Computed values

Fe3GeZr2 [P63/mmc, #194], FM spin arrangement | r2SCAN meta-GGA | magnetic moment per atom 0.74 μB per atom
BaCuH6In [F-43m, #216] | DFT (PBEsol) | average volume per atom 12.5 Å³/atom
CuSScTe [Pmm2, #25] | DFT (PBEsol) | average volume per atom 20.7 Å³/atom
Ge2N4Sn [Imma, #74] | DFT (PBE) | formation energy from the elements 0.20 eV/atom
BaCo2SbAsO8 [R3], on the lattice of BaCo2AsPO8 | DFT (PBE) | DOS within ~0.4 eV of EF 0.315 states/eV per atom | spin polarization ratio near the Fermi energy -94.73 % | maximum site-projected spin moment 2.543 μB
MgAl2ZrO6 [P4/mmm] | DFT (PBEsol) | calculated band gap 1.94 eV
O6PbSr2Ti [P4/mmm, #123] | revPBE (remark: doubtful: it includes the strain energy of another functional's geometry) | formation energy from the elements -2.13 eV/atom
sudburyite (PdSb) [P63/mmc], started as P63/mmc | DFT (PBEsol) | formation energy from the elements -0.46 eV/atom
CaCoNiSb2 [I-4m2, #119] | MACE-MPA-0 (machine-learned potential) (remark: without LO-TO splitting) | top zone-centre optical mode 207 1/cm
NiAs-type nickel monosulfide | BLYP | average volume per atom 14.4 Å³/atom [measured: volume 13.71 Å³/atom (300 K, diffraction)]
SiSn [P63/mmc] | revPBE (remark: doubtful) | average Fermi velocity 9.774 10⁵ m/s
pyrargyrite silver thioantimonite [R3c, #161], ε_biax = +2.4% in the (0001) plane, all other strains zero | PET-OMat-S+D3(BJ) (machine-learned potential) | total energy per atom referenced to zero strain 5.726 meV atom⁻¹ | half-trace of the in-plane stress tensor (compression negative) 1.678 GPa